DFT results

formula	space group	case	experiment	functional	remark	result
TaVC2	R-3m, #166	-	-	TPSS	-	density of states within about 0.2 eV of the Fermi level 0.402 states/eV per atom; mean Fermi velocity 4.995 10⁵ m/s
PtNiSi2	Pmc2_1, #26	at p = 15 GPa	-	optB86b-vdW	-	density of states within about 0.2 eV of the Fermi level 0.216 states/eV per atom
HfMoS4	P-6m2, #187	(0001) plane strained biaxially by -0.5%	-	PBE+D3(BJ)	doubtful	density of states within about 0.2 eV of the Fermi level 0.134 states/eV per atom
Ti2VC3	Immm, #71	+1% biaxial (100) strain at constant perpendicular cell length	-	PBEsol	-	density of states within about 0.2 eV of the Fermi level 0.337 states/eV per atom; mean in-plane stress, positive in tension 6.752 GPa
face-centered cubic Au	-	-	shear modulus = 28 GPa (fcc, polycrystal), Young's modulus = 74.5 GPa (polycrystal, cast), C11 = 186 GPa (single crystal, 298 K, adiabatic), C12 = 163 GPa (single crystal, 300 K)	r2SCAN+rVV10	-	density of states within about 0.2 eV of the Fermi level 0.268 states/eV per atom; mean Fermi velocity 14.26 10⁵ m/s; shear modulus (Hill average) 21.73 GPa; Young's modulus (Hill average) 62.45 GPa; elastic constant C11 181.6 GPa; elastic constant C12 156.5 GPa
CaIn	Pm-3m, #221	-	-	PBEsol	-	density of states within about 0.2 eV of the Fermi level 0.480 states/eV per atom; mean Fermi velocity 8.803 10⁵ m/s
B2 NiMn	Pm-3m, #221	ε_[111] = -1.5%, uniaxial	-	revPBE	-	density of states within about 0.2 eV of the Fermi level 0.746 states/eV per atom; mean Fermi velocity 3.693 10⁵ m/s; spin polarisation near the Fermi level -52.88 %; largest spin moment on one atom 3.589 μB; energy relative to the unstrained cell 2.371 meV/atom; uniaxial stress, positive in tension -3.891 GPa
Ge	Ia-3, #206	-	-	vdW-DF-cx	-	density of states within about 0.2 eV of the Fermi level 0.174 states/eV per atom
TaMoS4	P-6m2, #187	(0001) plane strained biaxially by +0.75%	-	PBEsol+SOC	-	density of states within about 0.2 eV of the Fermi level 0.377 states/eV per atom
CoP	P6_3/mmc, #194	-	-	r²SCAN	-	density of states within about 0.2 eV of the Fermi level 0.514 states/eV per atom; mean Fermi velocity 5.460 10⁵ m/s
MnNiAs2	P-3m1, #164	-	-	PBE	not the ground state	density of states within about 0.2 eV of the Fermi level 0.582 states/eV per atom; mean Fermi velocity 4.757 10⁵ m/s; spin polarisation near the Fermi level -22.54 %; largest spin moment on one atom 2.558 μB
NbWS4	P-6m2	+4.5% biaxial strain in the (0001) plane	-	vdW-DF2	-	density of states within about 0.2 eV of the Fermi level 0.603 states/eV per atom; energy relative to the unstrained cell 53.57 meV/atom; mean in-plane stress, positive in tension 8.444 GPa